With PET-OMat-S (machine-learned potential), we obtain for TiSnO₄ (Cmmm) a mean atomic volume of 12 A^3/atom.

With MS-PBEl, we obtain for MgCd₂HgS₄ (Pm) (uniaxial strain ε = -1.2% along [001]) a mean atomic volume of 25 A^3/atom.

Calculations on Ga₂AlBAs₄ (P3m1) with OFR2 yield a mean atomic volume of 20 A^3/atom.

With HSE06, we obtain for MgY₂Rh₂ (Immm) (external pressure of 1.5 GPa) a mean atomic volume of 20 A^3/atom.

With PBEsol, we obtain for ordered SrS₀.₂₅Se₀.₇₅ (P4/mmm) a mean atomic volume of 29 A^3/atom.

Calculations on AgGaSe₂ (silver gallium selenide) (P-4m2) with PBEsol+D3(BJ) yield a mean atomic volume of 24 A^3/atom. Experimentally, AgGaSe2 (I-42d) has a volume of 24.26 Å³/atom (diffraction).

With rVV10, we obtain for MgZnPb₂Br₈ (C2/m) (uniaxial strain ε = -4.5% along [010]) a mean atomic volume of 30 A^3/atom.

With r2SCAN+D4, we obtain for HgCd4Se5 (R3m) a mean atomic volume of 29 A^3/atom.